Calculated properties

Calculations on Ca3Hg2 (space group P4/mbm) with SevenNet-l3i5 (machine-learned potential) yield a lowest q = 0 optical phonon frequency ν_opt (minus sign if imaginary) of 41.88 1/cm. Calculations on TiO2 (titania) (space group Fd-3m) (fixed SnO2 cell) with PBEsol yield an avg. NN distance r_NN of 1.914 Å and an average Ti-site bond length (4 nearest neighbors) of 1.914 Å. With PBEsol, we obtain for PtCrO2 (space group R-3m) (fixed PtCoO2 cell) (remark: doubtful) an average Fermi velocity of 4.467 10⁵ m/s. Calculations on RuCoNi (space group I4mm) with PBEsol yield a net magnetization of 0.5 Bohr magnetons per atom. As measured, HgTe (F-43m) has a band gap of 0.0 eV (300 K). Calculations on HgTe (mercuric telluride) (space group P6422) with r2SCAN yield a calculated band-gap energy of 0.0 eV. With r2SCAN, we obtain for NaScTe2 (space group I4/mcm) (at a pressure of 1 GPa) a calculated direct band gap of 1.191 eV. In the lab, GaP (P63mc) shows a band gap of 2.19 eV (nanostructure, film, 10 K, photoluminescence excitation). With HSE06@PBE, we obtain for hexagonal gallium(III) phosphide (-2.4% axial strain along [0001] at fixed cross-section) a calculated band-gap energy of 2.0 eV. Calculations on SrMnCO2 (space group Pmmm) with HSEsol yield a highest spin moment of any atom of 2.913 μ_B. With LDA, we obtain for TaSi4C3Ge2 (space group P3m1) (at 2 GPa) an average DOS within approximately ±0.2 eV of the Fermi level of 0.295 states/eV per atom. Calculations on ZrSnSe4 (space group Cmmm) (at a pressure of 1.5 GPa) with PBEsol yield an average DOS within approximately ±0.2 eV of the Fermi level of 0.182 states/eV per atom. Calculations on TaSi4C5 (space group R3m) with PBEsol yield a volume of 11 Å^3/atom. With PBEsol, we obtain for PbGe5C6 (space group P3m1) (fixed PbSi5C6 cell) a calculated band-gap energy of 0.8 eV.